With hybrid DFT (HSE06), we obtain for KLi2Sb in Amm2, #38 a volume of 30 Å³/atom.
With PET-MAD-S 1.6 (machine-learned potential), we obtain for La3In2Ga in P-3m1 a volume of 29 Å³/atom.
With BKS (force field), we obtain for rutile-type silica (uniaxial strain ∥ [100]: -3%) a volume of 8 Å³/atom. Experiment gives unstrained SiO2 (P42/mnm) a volume of 7.77 Å³/atom (300 K, diffraction).
Calculations on Cu2HgGeS2Se2 in C2 with DFT (r2SCAN) yield a volume of 21 Å³/atom.
With DFT (r2SCAN), we obtain for SrMg2AsP in P-3m1, #164 (SL with (m, n) = (2, 2)) a volume of 24 Å³/atom.
With SevenNet-l3i5 (machine-learned potential), we obtain for PbSc2RuO6 in R3, #146 (biaxially strained by +2% in the (0001) plane) a volume of 13 Å³/atom.
Calculations on CuBi2CrO6 in C2/m, #12 with hybrid DFT (HSE06) yield a volume of 12 Å³/atom.
Calculations on ordered CuTlSe1.5S0.5 in C2, #5 (under 4 GPa) with hybrid DFT (HSE06) yield a volume of 23 Å³/atom.
Calculations on ordered In0.5Ga0.5P0.75Sb0.25 in Amm2, #38 with PET-MAD-S 1.6 (machine-learned potential) yield a volume of 25 Å³/atom.
With AM05, we obtain for LaMgNi2Ga2 in P-3m1, #164 (under 9 GPa) a volume of 16 Å³/atom.
Calculations on ordered SrCaCdAsSb0.5P0.5 in Cm, #8 with SevenNet-0+D3(BJ) (machine-learned potential) yield a volume of 26 Å³/atom.
Calculations on ReTiB2 in Amm2, #38 with SOGGA11 yield a volume of 10 Å³/atom.
With rev-vdW-DF2, we obtain for TiSn3Se8 in P2/m, #10 (uniaxial strain ∥ [100]: +3.6%) a volume of 26 Å³/atom.
Calculations on HfPt2Au in I4/mmm, #139 with HISS+SOC yield a volume of 16 Å³/atom.
Calculations on Hf4CN3 in Cmmm, #65 with hybrid DFT (HSE06) yield a volume of 12 Å³/atom.
Calculations on Lu2Al2GaN5 in R-3m (-3.6% uniaxial strain along [1-100]) with DFT (r2SCAN) yield a volume of 10 Å³/atom.
Calculations on CrRh2Sn in I4/mmm, #139 (uniaxial strain ∥ [110]: -2%) with SevenNet-l3i5 (machine-learned potential) yield a volume of 15 Å³/atom.
Calculations on IrAl4 in R-3m with PET-OMat-S (machine-learned potential) yield a volume of 16 Å³/atom.
Calculations on SrCuGe3 in I4mm, #107 with AM05 yield a volume of 19 Å³/atom.
Calculations on Rb5AgO2Te in P4/mmm, #123 with MACE-MPA-0 (machine-learned potential) yield a volume of 35 Å³/atom.
With hybrid DFT (HSE06), we obtain for ZnCrF6 in R-3, #148 a volume of 13 Å³/atom.
With DFT (r2SCAN), we obtain for AuCdCuZn in F-43m, #216 a volume of 16 Å³/atom.
With DFT (r2SCAN), we obtain for ditungsten boride (W2B) in I4/mcm, #140 (biaxially strained by -0.75% in the (110) plane) a volume of 12 Å³/atom. Measurements on unstrained W2B (I4/mcm) find a volume of 12.26 Å³/atom (diffraction).
Calculations on Y2CuIr in P4/mmm, #123 with PET-OMAD-S (machine-learned potential) yield a volume of 20 Å³/atom.
With DFT (LDA), we obtain for ordered Hg0.8Cd0.2S in I-4m2, #119 a volume of 24 Å³/atom.
With DFT (r2SCAN), we obtain for SrCa2O3 in Immm, #71 a volume of 16 Å³/atom.
With DFT (r2SCAN), we obtain for LaInS2 in R-3m, #166 a volume of 29 Å³/atom.
Calculations on dicobalt nitride (Co2N) in Pnnm, #58 (biaxially strained by +0.8% in the (001) plane) with hybrid DFT (HSE06) yield a volume of 9 Å³/atom. As measured, unstrained Co2N (Pnnm) has a volume of 9.52 Å³/atom (diffraction).
Calculations on ordered PbS0.5Te0.5 in R-3m, #166 (under 2 GPa) with r2SCAN+rVV10 yield a volume of 29 Å³/atom.
With rev-vdW-DF2, we obtain for Hf2PtSSe5 in P3m1, #156 (under 4 GPa) a volume of 22 Å³/atom.
Calculations on BaPtWO6 in P312 with r2SCAN+rVV10 yield a volume of 15 Å³/atom.
Calculations on ordered Cd0.75Hg0.25S0.5Se0.5 in R3m, #160 (biaxially strained by +3% in the (10-10) plane) with r2SCANh yield a volume of 28 Å³/atom.